DFT results

Within M06-2X, monoclinic Cu2GeS3 (space group Cc) is found to have a computed smallest direct gap of 4.205 eV. When it is measured, the band gap is 1.65 eV (powder, 295 K, quantum-efficiency edge).

AuAlS₂ (space group P2/c, no. 13) (+2.25% uniaxial deformation along [001]) was studied in r²SCAN, where its computed smallest direct gap equals 1.872 eV.

NaAgHgGeSSe3 (space group P1) (-2% biaxial strain in the (010) plane) was studied in r²SCAN, where its computed smallest direct gap equals 0.804 eV.

Ge₅Si₃ (space group Pm, no. 6) (+3.6% (001) biaxial strain) was studied in GFN1-xTB (tight binding) (remark: doubtful: the gap is so narrow that the bands may be crossed or inverted), where its computed smallest direct gap equals 0.180 eV.